## orthorhombic La₄Au₃Ga [Pmm2, orthorhombic]
r²SCAN results
bulk modulus: 64 GPa

## monoclinic RuAsS [P2₁, monoclinic]
PET-OMat-S (machine-learned potential) results
bulk modulus: 144 GPa

## cubic NiAl₂ [Fm-3m, cubic]
PET-OMat-S (machine-learned potential) results
bulk modulus: 106 GPa

## BaHTeI [P63mc]
r²SCAN results
bulk modulus: 13 GPa

## monoclinic NaHgS [C2/m, monoclinic]
r²SCAN results
bulk modulus: 18 GPa

## trigonal Cr₄Mn₂CAs [P-3m1, trigonal]
r²SCAN results
bulk modulus: 200 GPa

## monoclinic ZrW₂NbC₄ [C2/m, monoclinic]
MACE-MPA-0 (machine-learned potential) results
bulk modulus: 278 GPa

## KNiCl3 [Pm-3m], on the lattice of KHgCl3
GGA-PBEsol results
bulk modulus: 6 GPa

## tetragonal Hf₂Co₂Ag [P4/mbm, tetragonal]
PET-OMat-S (machine-learned potential) results
bulk modulus: 144 GPa

## tetragonal Fe₅Si [P4/mmm, tetragonal]
GGA-PBEsol results
remark: doubtful: it relaxed to a cell whose proportions differ from the given one's by over 8%
bulk modulus: 214 GPa

## hexagonal Sr₃PtIn₃Sn₂ [P-62m, hexagonal]
PET-OMat-S (machine-learned potential) results
bulk modulus: 43 GPa

## hexagonal MoP [P6₃/mmc, hexagonal]
GGA-PBEsol results
bulk modulus: 237 GPa
observed: MoP (WC-type hexagonal, P-6m2): bulk modulus = 213 GPa (powder, 300 K, high-pressure synchrotron XRD)